Calculations on Ti2Na2Sb2O [I4/mmm] (+2.4% biaxial strain in the (001) plane) with MACE-MPA-0 (machine-learned potential) yield a mean atomic volume of 20.9 Å3/atom. When unstrained Ti2Na2Sb2O (I4/mmm) is measured, the volume is 20.40 Å³/atom (diffraction).